DFT results

Crystal; Symmetry; Case; Theory; Result; measured
Li₂AuGe; F4̄3m, no. 216; -; PET-OMAD-S (machine-learned potential); E_f -0.51 eV/atom; -
zinc-blende GaP; -; at a pressure of 1 GPa; MS2; m_e* 0.33 m_e; GaP (zincblende, F-43m) at ambient pressure: electron mass = 0.35 m_e
wurtzite ZnSe; P63mc; -; PBEsol; atomic volume 22.5 Å³ per atom; volume = 22.39 Å³/atom (diffraction)
AlNbC; R3m, no. 160; -; PBEsol; "electronic density of states near the Fermi level (within about 0.2 eV) 0.209 states/eV per atom; Fermi-surface average of v_F 5.692 10⁵ m/s; G_Hill 135.9 GPa; aggregate Young's modulus Y (VRH) 329.8 GPa; C11 404.2 GPa; C12 104.1 GPa"; -